At the DFT (PBEsol) level, ZrNbSi4 (space group Amm2) (on the lattice of TiNbSi4) shows a computed energy gap of 0.00 eV.

According to DFT (PBE), TiSiC2 (space group P63mc) (-4.5% uniaxial strain along [1-100], other dimensions held) has an electron band mass of 0.38 mₑ.

At the PET-MAD-S 1.6 (machine-learned potential) level, rock-salt ZrN (+3% uniaxial strain along [001]) shows an energy difference ΔE with respect to the unstrained lattice of 13.58 meV per atom and a uniaxial tensile stress (negative in compression) of 11.42 GPa.

At the PBE+U level, Co1 Hg2 Nb2 O8 (space group C2/c, no. 15) shows a total magnetic moment per atom of 0.23 μB/atom.

According to DFT (r2SCAN), TiSn3S8 (space group R-3m) (+1% uniaxial strain along [1-100]) has an energy difference ΔE with respect to the unstrained lattice of 0.428 meV per atom and a uniaxial tensile stress (negative in compression) of 0.688 GPa.

According to DFT (PBE), Mo1 Nb3 W4 (space group Cmm2, no. 35) (-2% biaxial strain in the (001) plane) has a V/N of 16.4 Å3/atom.

According to PBE+U, Rb2Fe2ZnO4 (space group C2/c) has a formation energy of -1.52 eV atom⁻¹.

According to PBE+U, Co2NiPO7 (space group Cm) has a formation energy of -1.61 eV atom⁻¹.

According to DFT (PBE), Ca1 Mg1 Si1 (space group Pnma, no. 62) (+1.6% uniaxial strain along [001]) has an energy difference ΔE with respect to the unstrained lattice of 1.276 meV per atom and a uniaxial tensile stress (negative in compression) of 1.102 GPa.

According to DFT (PBEsol), Pd1 Te2 (space group Pa-3, no. 205) (at 1 GPa) has a V/N of 23.4 Å3/atom. In experiments on Pd1 Te2 (P-3m1) at ambient pressure, the volume is 23.90 Å³/atom (113 K, diffraction).

At the PET-OMat-S (machine-learned potential) level, H8 Li2 Ti1 Zn1 (space group P-1, no. 2) (+1.5% uniaxial strain along [001]) (remark: doubtful: it relaxed to a cell whose proportions differ from the given one's by over 8%) shows a V/N of 9.6 Å3/atom.

According to DFT (PBEsol), Cr3Si-type Ti3Hg (remark: doubtful: it includes the strain energy of another functional's geometry) has a formation energy of -0.20 eV atom⁻¹.

According to DFT (PBE), Al1 Bi1 O6 Sc2 (space group R3, no. 146) has a computed direct band gap of 2.649 eV.

According to DFT (PBE), a two-dimensional structure of Hf1 Se2 Sn1 Te2 (+2% uniaxial strain in its plane, at right angles to a shortest lattice vector) has a unit-cell parameter a of 3.855 angstrom, a b-axis length of 7.165 angstrom, an average nearest-neighbor distance of 2.763 angstrom, a distance between the outermost atomic planes of 3.394 angstrom, a distance from selenium to the closest atom in its first coordination shell of 2.620 angstrom and a maximum distance from Se to its first-shell neighbors of 3.042 angstrom.

According to PBE+U, F6 Fe1 K2 Mg1 (space group Cmmm, no. 65) has a total magnetic moment per atom of 0.40 μB/atom.

At the DFT (PBE) level, ordered Ge0.125Si0.875 (space group Pmm2, no. 25) (remark: doubtful) shows an electron band mass of 0.34 mₑ.